DFT results

ordered AlP0.625Sb0.375 (space group Pm) / MACE-MPA-0+D3(BJ) (machine-learned potential) (remark: without LO-TO splitting) / highest zone-center phonon frequency: 424 cm-1
K6OTe2 (space group P-3m1) / r²SCAN (remark: without LO-TO splitting) / highest zone-center phonon frequency: 295 cm-1
AuRb2H (space group R-3m) / GGA-PBEsol (remark: without LO-TO splitting) / highest zone-center phonon frequency: 519 cm-1
Au3K2CsBr6 (space group C2/m) / GGA-PBEsol (remark: without LO-TO splitting) / highest zone-center phonon frequency: 255 cm-1
Nb2SSe3 (space group P3m1) / rVV10 (remark: without LO-TO splitting) / highest zone-center phonon frequency: 345 cm-1
Y4InZn (space group P4/mmm), on the lattice of Y4AuZn / HSE (remark: without LO-TO splitting) / highest zone-center phonon frequency: 151 cm-1
SnIn2S (space group I-42d), +0.75% isotropic strain within the (001) plane / r²SCAN (remark: without LO-TO splitting) / highest zone-center phonon frequency: 222 cm-1
Cu3Au-type Ni3Pt, +0.5% isotropic strain within the (001) plane / GGA-PBEsol (remark: without LO-TO splitting) / highest zone-center phonon frequency: 264 cm-1
Sr3Na3AsSb2 (space group P-62m), with the lattice vectors of Na3Ba3AsSb2 / GGA-PBEsol (remark: without LO-TO splitting) / highest zone-center phonon frequency: 176 cm-1
Sn2ZrHfSe8 (space group I-4m2) / MACE-MPA-0 (machine-learned potential) (remark: without LO-TO splitting) / highest zone-center phonon frequency: 197 cm-1
Al2GaAs3 (space group P3m1) / GGA-PBEsol (remark: without LO-TO splitting) / highest zone-center phonon frequency: 369 cm-1
SO2 (space group P212121), +1.5% shear deformation between [001] and [010] / rVV10 (remark: without LO-TO splitting) / highest zone-center phonon frequency: 1237 cm-1; vs experimental value: unstrained SO2 (Aea2): highest zone-centre phonon 1322 cm⁻¹ (infrared absorption)
Sc2GaAlN4 (space group P3m1) / SevenNet-l3i5 (machine-learned potential) (remark: without LO-TO splitting) / highest zone-center phonon frequency: 744 cm-1
Ba3Y (space group P-6m2) / GGA-PBEsol (remark: without LO-TO splitting) / highest zone-center phonon frequency: 111 cm-1
Sr3Ca3GeO8 (space group C2/m), -3% biaxial strain in the (001) plane / GGA-PBEsol (remark: without LO-TO splitting) / highest zone-center phonon frequency: 580 cm-1
Cu2Au4Ni (space group I4/mmm) / SevenNet-0 (machine-learned potential) (remark: without LO-TO splitting) / highest zone-center phonon frequency: 218 cm-1
PbMnSc (space group P63/mmc) / GGA-PBEsol (remark: without LO-TO splitting) / highest zone-center phonon frequency: 225 cm-1
Na2HPS4 (space group P1) / r²SCAN (remark: without LO-TO splitting) / highest zone-center phonon frequency: 2493 cm-1
chalcopyrite MgSiAs2, +5.4% shear deformation between [001] and [100] / r²SCAN (remark: without LO-TO splitting) / highest zone-center phonon frequency: 397 cm-1
CuPdPtHf (space group I-4m2) / GGA-PBEsol (remark: without LO-TO splitting) / highest zone-center phonon frequency: 187 cm-1
ZrAuPO5 (space group C2/c) / SevenNet-l3i5 (machine-learned potential) (remark: without LO-TO splitting) / highest zone-center phonon frequency: 1012 cm-1
GaSrH5 (space group F-43m) / HSE (remark: without LO-TO splitting) / highest zone-center phonon frequency: 1881 cm-1
Nb2Ti (space group Cmmm) / r²SCAN (remark: without LO-TO splitting) / highest zone-center phonon frequency: 232 cm-1
Zn7S5Te2 (space group R3m) / r²SCAN (remark: without LO-TO splitting) / highest zone-center phonon frequency: 335 cm-1